First-principles data

| formula | space group | case | functional | remark | calculated lowest direct bandgap [eV] | expt. |
|---|---|---|---|---|---|---|
| MoSeTe | - | two-dimensional structure | DFT-PBE | - | 1.275 | - |
| YAl6InN8 | C2/m | at 12 GPa | DFT (LDA) | - | 2.453 | - |
| Sc2GaAlO6 | P-6m2 | - | hybrid DFT (HSE06) | - | 5.160 | - |
| GeSnSe2 | Pma2 | - | HSE06@PBE | - | 0.793 | - |
| ordered Sc0.6In0.4N | R-3m | +1.5% biaxial strain parallel to (0001), zero out-of-plane strain | hybrid DFT (HSE06) | - | 3.159 | - |
| NaCl-type CaSe | - | - | hybrid DFT (HSE06) | - | 4.084 | smallest direct gap = 4.9 eV (NaCl type, single crystal, 2 K, direct gap at X point) |
| SrHfO3 | Pnma | - | DFT-PBEsol | - | 4.336 | SrHfO3 (Pnma): band gap = 6.1 eV (film, spectroscopic ellipsometry) |
| zincblende BP | F-43m | biaxially strained by -1.2% in the (110) plane | PBE0 | - | 4.890 | BP (F-43m): smallest direct gap = 4.25 eV (film, photo- and electroreflectance) |
| ordered AlP0.25As0.75 | Pmm2 | - | GW (G0W0@PBE) | - | 2.046 | - |
| Pb2ZrTiO6 | P4/mmm | - | LAK | - | 2.199 | - |
| InGaS3 | R3c | applied [11-20]–[1-100] shear of +4.5% | HSE06@PBE | doubtful: the step to a band edge, which was taken from another method's bands, may not hold here | 1.057 | unstrained InGaS3 (P61): band gap = 2.73 eV (imaging spectroscopic ellipsometry) |
| WMoS2Se2 | P-6m2 | -4.5% biaxial strain in the (0001) plane, other dimensions held | HSE06@PBE | - | 1.796 | WMoS2Se2 (alloy, P63/mmc): optical gap = 1.74 eV (nanostructure, UV-Vis absorbance) |